Computed values

In experiments on undoped HfS1.6Se0.4 (alloy, P-3m1), the band gap is 1.73 eV (300 K, optical absorption edge). Within HSE06+D3(BJ), P at the S position (site 6 of 8) in ordered HfS₁.₆Se₀.₄ (space group P3m1, #156) (sublattice concentration 1/24) (remark: doubtful) is found to have a calculated maximum gap around the Fermi energy of 0.766 eV.
Experimentally, undoped NiWO4 (wolframite, P2/c) has a band gap of 2.97 eV. Y at the W position in wolframite nickel tungsten oxide (sublattice concentration 1/4) was studied in HSE06 (remark: not the ground state), where its calculated maximum gap around the Fermi energy equals 1.264 eV, its calculated HOMO-LUMO energy gap ΔE_HL equals 1.264 eV, its net μ_spin per cell equals 5 μ_B and its largest on-site spin moment equals 1.720 μ_B.